First-principles data

formula	space group	case	functional	remark	volume per atom [Å³/atom]	experiment
titania-II	Pbcn	uniaxial [001] strain of -1%	MACE-MPA-0 (machine-learned potential)	-	10.5	unstrained TiO2 (P42/mnm): volume = 10.41 Å³/atom (diffraction)
ordered GaP0.5As0.25Sb0.25	I-4	+1.6% isotropic strain within the (110) plane	PET-MAD-S 1.6+D3(BJ) (machine-learned potential)	-	23.0	-
Ge2C3	R-3m	external pressure of 1.5 GPa	GFN1-xTB (tight binding)	-	11.2	-
rock-salt indium monoselenide	-	external pressure of 1 GPa	PBE+SOC	-	26.1	-
ZrSn3S6Te2	Cm	+2.4% isotropic strain within the (001) plane	DFT-PBE	-	28.6	-
ordered Cs0.5K0.5Br0.5I0.5	P4mm	-2% isotropic strain within the (100) plane	DFT-PBEsol	-	45.6	-
TiPt3Si4	Pm	-1.5% isotropic strain within the (001) plane	DFT-PBE	-	15.3	-
ordered Zr0.5Ti0.5O2	Pmma	uniaxial [010] strain of +0.75%	DFT-PBEsol	-	12.8	-
MgCdSe2	R3m	-0.5% biaxial strain in the (10-10) plane	DFT-r2SCAN	-	27.4	-
ordered Ge0.5Si0.5O2	Cmmm	uniaxial [001] strain of +1.2%	DFT-PBEsol	-	8.7	-
zinc-blende CdTe	F-43m	-	bond-order (force field)	-	34.1	volume = 34.01 Å³/atom (diffraction)
AlF3	Pm-3m	-	DFT-PBE	-	12.1	AlF3 (R-3c): volume = 10.92 Å³/atom (diffraction)
Cs2LiAsI6	P4/mmm	+3% biaxial strain in the (001) plane	DFT-PBE	-	44.6	-
SnZn3S4	P4/mmm	-	DFT-PBE	-	18.8	-
Cu3AgBr4	P-43m	-2% biaxial strain in the (001) plane	GFN1-xTB (tight binding)	-	25.8	-
ordered Hf0.5Ti0.5S2	P-3m1	-	PBE+D3(BJ)	-	19.9	-
PtNiSi	F-43m	-	DFT-PBE	-	14.7	-
Cs2SnF6	Fm-3m	at 5 GPa	DFT-PBEsol	-	17.3	-
ordered Hf0.5Ti0.5Si2	Amm2	-	PET-OMat-S (machine-learned potential)	-	15.4	-
fluorite cadmium(II) fluoride	Fm-3m	-2.4% isotropic strain within the (001) plane	MACE-MPA-0 (machine-learned potential)	-	13.4	unstrained CdF2 (Fm-3m): volume = 13.03 Å³/atom (diffraction)
ordered Ti0.8Zr0.2N	Immm	-	PET-MAD-S 1.6 (machine-learned potential)	-	10.1	-
CuAlTe2	P3m1	-3% biaxial strain in the (0001) plane	AM05	-	26.1	-
rock-salt niobium(IV) carbide	-	-	DFT (LDA)	doubtful: the pseudopotential, basis or grid may have caused an error	11.0	volume = 11.16 Å³/atom (diffraction)
SnSi5	P21/m	+2% isotropic strain within the (001) plane	PET-MAD-S 1.6 (machine-learned potential)	-	23.0	-
LaYN2	C2/m	-	PET-MAD-S 1.6+D3(BJ) (machine-learned potential)	-	16.2	-
HfNbN2	P-6m2	-	DFT-PBE	-	11.2	-
strontium copper tellurate (Sr2CuTeO6)	I4/m	-	DFT-PBEsol	-	12.5	volume = 12.49 Å³/atom (diffraction)
Pb2ZrTiO6	P4/mmm	-	DFT-PBEsol	-	13.2	-
K2MgHgBr6	P4/mmm	at 4.5 GPa	DFT-PBEsol	-	27.9	-
ordered CuGa0.5Al0.5O2	P-3m1	-	SevenNet-l3i5 (machine-learned potential)	-	10.8	-
TaNb7C4N4	C2	+1.6% biaxial strain in the (001) plane	MACE-MPA-0 (machine-learned potential)	-	11.4	-
In2GaSb3	Imm2	uniaxial [010] strain of -3%	PET-MAD-S 1.6 (machine-learned potential)	-	32.4	-